{"formula": "NaScO2", "sg": "I41/amd", "case": "at 1.5 GPa", "xc": "PBEsol", "remark": "without LO-TO splitting", "top zone-centre optical mode [cm^-1]": 489}
{"formula": "Sn3S2Se4", "sg": "R3", "case": "at 0.5 GPa", "xc": "PBE+D3(BJ)", "remark": "without LO-TO splitting", "top zone-centre optical mode [cm^-1]": 295}
{"formula": "InAl₂BP₄", "sg": "P3m1, No. 156", "xc": "r²SCAN", "remark": "without LO-TO splitting", "top zone-centre optical mode [cm^-1]": 695}
{"formula": "CuInTe2", "sg": "I-42d", "xc": "PBE+D3", "remark": "without LO-TO splitting", "top zone-centre optical mode [cm^-1]": 200}
{"formula": "SrCdZnAs₂", "sg": "P3m1, No. 156", "case": "+3% (0001) biaxial strain", "xc": "SevenNet-l3i5 (machine-learned potential)", "remark": "without LO-TO splitting", "top zone-centre optical mode [cm^-1]": 161}
{"formula": "YCr2B6", "sg": "Immm", "xc": "PBEsol", "remark": "without LO-TO splitting", "top zone-centre optical mode [cm^-1]": 928}
{"formula": "antifluorite Na2S", "sg": "Fm-3m", "case": "+1.6% biaxial strain in the (001) plane, other dimensions held", "xc": "PET-OMat-S (machine-learned potential)", "remark": "without LO-TO splitting", "top zone-centre optical mode [cm^-1]": 177}
{"formula": "cubic barium zirconium oxide", "sg": "Pm3̄m, No. 221", "case": "at 6 GPa", "xc": "PBE", "remark": "without LO-TO splitting", "top zone-centre optical mode [cm^-1]": 515, "expt.": "BaZrO3 (cubic perovskite, Pm-3m) at ambient pressure: highest zone-centre phonon = 516 cm⁻¹ (single crystal, infrared reflectivity with Kramers-Kronig analysis)"}
{"formula": "chromic chloride (CrCl₃)", "case": "sheet, biaxial strain ε∥ = +3%", "xc": "MACE-MPA-0 (machine-learned potential)", "remark": "without LO-TO splitting", "top zone-centre optical mode [cm^-1]": 334}
{"formula": "CsCl-type TaMo", "case": "under biaxial strain of +1.5% in the (111) plane, other dimensions fixed", "xc": "EAM (force field)", "remark": "without LO-TO splitting", "top zone-centre optical mode [cm^-1]": 171}
{"formula": "Li2Cu3F6", "sg": "C2/m", "xc": "SevenNet-0 (machine-learned potential)", "remark": "without LO-TO splitting", "top zone-centre optical mode [cm^-1]": 478}
{"formula": "HfSi₄C₅", "sg": "I4̄, No. 82", "xc": "GFN1-xTB (tight binding)", "remark": "without LO-TO splitting", "top zone-centre optical mode [cm^-1]": 723}
{"formula": "SrCo₂", "sg": "Fd3̄m, No. 227", "xc": "LDA", "remark": "without LO-TO splitting", "top zone-centre optical mode [cm^-1]": 180}
{"formula": "zinc-blende gallium mononitride", "case": "+2% (001) biaxial strain", "xc": "PBEsol", "remark": "without LO-TO splitting", "top zone-centre optical mode [cm^-1]": 526, "expt.": "unstrained GaN (F-43m): highest zone-centre phonon = 552 cm⁻¹"}
{"formula": "La2MnAlO6", "sg": "P4/mmm", "xc": "PET-OMat-S (machine-learned potential)", "remark": "without LO-TO splitting", "top zone-centre optical mode [cm^-1]": 679}
{"formula": "TiO2(B)", "sg": "C2/m", "case": "at 6 GPa", "xc": "Buckingham (force field)", "remark": "without LO-TO splitting", "top zone-centre optical mode [cm^-1]": 970, "expt.": "TiO2 (C2/m): highest zone-centre phonon = 857 cm⁻¹ (nanostructure, Raman spectroscopy)"}